We ran r2SCAN meta-GGA on triclinic CrSr2N3 (P-1, #2) and found that its band-gap shift per unit pressure is -11.1 meV/GPa, its calculated derivative of the band gap with respect to ln V is 1.06 eV, its calculated direct-gap volume deformation potential aV is 1.02 eV and its K is 94.8 GPa.
We ran r2SCAN meta-GGA on triclinic RhCu2TeO6 (P-1, #2) and found that its band-gap shift per unit pressure is -0.4 meV/GPa, its calculated derivative of the band gap with respect to ln V is 0.05 eV, its calculated direct-gap volume deformation potential aV is 0.33 eV, its slope of ln(magnetic moment) vs. ln(volume) is -0.05 and its K is 109 GPa.
We ran r2SCAN+rVV10 on monoclinic C7H5MgNO5 (P21/c, #14) and found that its band-gap shift per unit pressure is -15.9 meV/GPa, its calculated derivative of the band gap with respect to ln V is 0.43 eV, its calculated direct-gap volume deformation potential aV is 0.67 eV and its K is 26.8 GPa.
We ran r2SCAN meta-GGA on NaH2PO4 (P21/c) and found that its band-gap shift per unit pressure is 108 meV/GPa, its calculated derivative of the band gap with respect to ln V is -3.58 eV, its calculated direct-gap volume deformation potential aV is -4.05 eV and its K is 33.2 GPa.
When monoclinic C12H14CaN8 (P21/c, #14) is calculated with r2SCAN+rVV10, the band-gap shift per unit pressure is 29.8 meV/GPa, the calculated derivative of the band gap with respect to ln V is -0.50 eV, the calculated direct-gap volume deformation potential aV is -0.36 eV and the K is 16.9 GPa.
When triclinic C4H12F3FeN2O4S (P-1, #2) is calculated with r2SCAN+rVV10, the band-gap shift per unit pressure is 20.1 meV/GPa, the calculated derivative of the band gap with respect to ln V is -0.58 eV, the calculated direct-gap volume deformation potential aV is -0.59 eV, the slope of ln(magnetic moment) vs. ln(volume) is 0.01 and the K is 28.6 GPa.
When rhombohedral As2Se2S (R3m, #160) is calculated with r2SCAN+rVV10, the band-gap shift per unit pressure is -28.8 meV/GPa, the calculated derivative of the band gap with respect to ln V is 1.00 eV and the K is 34.8 GPa.
When orthorhombic MgN2H6Cl2 (Imma, #74) is calculated with r2SCAN+rVV10, the band-gap shift per unit pressure is 125 meV/GPa, the calculated derivative of the band gap with respect to ln V is -3.06 eV, the calculated direct-gap volume deformation potential aV is -3.06 eV and the K is 24.5 GPa.
When rhombohedral Mg2BiSbO6 (R3, #146) is calculated with r2SCAN meta-GGA, the band-gap shift per unit pressure is -5.5 meV/GPa, the calculated derivative of the band gap with respect to ln V is 0.73 eV, the calculated direct-gap volume deformation potential aV is 0.98 eV and the K is 133 GPa.
When orthorhombic ZnHgTe2 (Pmn21, #31) is calculated with r2SCAN+rVV10, the band-gap shift per unit pressure is 71.3 meV/GPa, the calculated derivative of the band gap with respect to ln V is -3.34 eV, the calculated direct-gap volume deformation potential aV is -3.34 eV and the K is 46.8 GPa.
We ran r2SCAN meta-GGA on orthorhombic GaSr2SbS5 (Cmc21, #36) and found that its band-gap shift per unit pressure is -31.3 meV/GPa, its calculated derivative of the band gap with respect to ln V is 1.47 eV, its calculated direct-gap volume deformation potential aV is 0.44 eV and its K is 47.0 GPa.
We ran r2SCAN+U on cubic VMg3K4F12 (Im-3m, #229) and found that its band-gap shift per unit pressure is 32.4 meV/GPa, its calculated derivative of the band gap with respect to ln V is -2.52 eV, its slope of ln(magnetic moment) vs. ln(volume) is 0.01 and its K is 77.9 GPa.
We ran r2SCAN+rVV10 on orthorhombic Ba4TeS3 (Cmmm, #65) and found that its band-gap shift per unit pressure is -52.2 meV/GPa, its calculated derivative of the band gap with respect to ln V is 2.19 eV, its calculated direct-gap volume deformation potential aV is 2.19 eV and its K is 41.9 GPa.
When KMgIrH6 (P312) is calculated with r2SCAN meta-GGA, the band-gap shift per unit pressure is 5.6 meV/GPa, the calculated derivative of the band gap with respect to ln V is -0.18 eV, the calculated direct-gap volume deformation potential aV is -0.26 eV and the K is 31.6 GPa.
When CaSnO3 (P21/c) is calculated with r2SCAN meta-GGA, the band-gap shift per unit pressure is 43.9 meV/GPa, the calculated derivative of the band gap with respect to ln V is -5.52 eV, the calculated direct-gap volume deformation potential aV is -5.39 eV and the K is 126 GPa. Measurements on CaSnO3 (Pnma) find a bulk modulus of 166 GPa (powder, ultrasonic interferometry).
We ran r2SCAN meta-GGA on trigonal SrCaS2O8 (P-3m1, #164) and found that its band-gap shift per unit pressure is 24.3 meV/GPa, its calculated derivative of the band gap with respect to ln V is -1.54 eV, its calculated direct-gap volume deformation potential aV is -1.54 eV and its K is 63.4 GPa.